DFT results

## WAl3 [C2/m], (001) surface, slab: large
RPBE results
E_ads of CO (RPBE): -0.72 eV

## Mo2Re3O2N8H5 [Cm]
DFT-HSE06 results
calculated energy gap: 0.84 eV

## TiFeLaBaO6 [No. 28]
DFT-HSE06 results
calculated energy gap: 2.74 eV

## calcite (calcium carbonate)
DFT-r2SCAN results
E_f: -2.43 eV atom⁻¹
experimental value: formation enthalpy = -1206.9 kJ/mol (298 K)

## GaScBa2Se5 [No. 36], elements: metals
DFT-r2SCAN results
formation energy of the most stable exchange antisite pair: 1.19 eV

## BaAlGeN3 [Pmc21]
DFT-HSE06 results
cell volume per atom: 13.6 A^3/atom

## SnGaInZnAs2P2 [No. 113]
r2SCAN+rVV10 results
hydrogenic donor ionization energy ED: 4.7 meV
effective Bohr radius of a hydrogenic donor: 113.4 Å
static dielectric constant for point-charge screening: 13.6

## W2Cu3Rb3S7 [No. 4], neutral Cu vacancy, Cu-rich regime
DFT-r2SCAN results
defect formation energy: 1.32 eV

## YCa4Sb3 [No. 162]
DFT-r2SCAN results
bulk modulus B: 43 GPa

## ferroelectric LiNbO3 [R3c]
DFT-HSE06 results
calculated smallest direct band-gap energy Eg,dir: 5.10 eV
experimental value: smallest direct gap = 4.0 eV (single crystal, 298 K, direct transition)

## Sc2ZrTe4 [P21/m]
r2SCAN+rVV10 results
bulk modulus B: 51 GPa

## sulfur trioxide trimer (S3O9) [No. 160]
DFT-r2SCAN results
cell volume per atom: 15.6 A^3/atom
experimental value: S3O9 (Pna21): volume = 14.49 Å³/atom (diffraction)

## Sn12Ge4O31S [No. 42]
DFT-HSE06 results
cell volume per atom: 11.6 A^3/atom

## Ni4Fe5 [No. 12]
DFT-r2SCAN results
E_f: -0.02 eV atom⁻¹

## Ni2SiP [No. 62]
DFT-r2SCAN results
E_f: -0.41 eV atom⁻¹

## SbTeSe [No. 12]
r2SCAN+rVV10 results
cell volume per atom: 30.6 A^3/atom